1. TiSn₃O₅ (P2₁/c, monoclinic): r2SCAN+rVV10 calculated Eg (direct) 0.23 eV
2. Ba3MgMn6Cu2As6Te2 (P3m1): r2SCAN volume per atom 24.2 Å³ per atom
3. Ni₁₆O₁₅(OH)₂ (P3̄m1, trigonal): derived from the RPA on the spins' coupling (on r2SCAN+U's orbitals) RPA energy of the ferromagnetic state relative to the most stable antiparallel order 106 meV per magnetic atom
4. Pt₄CuIn₃ (Pbam, orthorhombic), treated as non-magnetic: r2SCAN+rVV10 formation energy from the elements -0.42 eV/atom
5. LiBO₂ (Pna2₁, orthorhombic): GW (G₀W₀@r2SCAN) calculated energy band gap 11.60 eV; vs experiment: LiBO2 (P21/c): optical gap 7.56 eV (vacuum-UV transmission cutoff)
6. Gd2NiO4 (I4/mmm): a test of r2SCAN+U's magnetic order (no splitting calculated) (remark: not an altermagnet) average altermagnetic splitting ⟨ΔE⟩ from HSE06 0.000 eV
7. iseite (Mn₂Mo₃O₈): r2SCAN+U formation energy from the elements -1.96 eV/atom
8. MoSe (C2/m, monoclinic): r2SCAN+rVV10 density 7.51 g/cm^3, energy above the lowest-energy combination of other phases 85 meV per atom, cohesive energy per atom 4.83 eV/atom, density of states at the Fermi level 0.19 per eV per atom
9. ZnSc₂CrO₆ (Pmc2₁, orthorhombic): r2SCAN+U calculated Eg (direct) 0.59 eV
10. LiLa₂YHfTiO₉ (P1̄, triclinic): r2SCAN bulk modulus B0 133 GPa
11. Rb₆As₂TeSe₃S₄(011) surface (P1̄, triclinic): r2SCAN surface energy γ 0.19 J/m²
12. MnCo₄InAl₂ (I4/mmm, tetragonal): r2SCAN modulus of rigidity 100 GPa, Young's modulus (Y) 244 GPa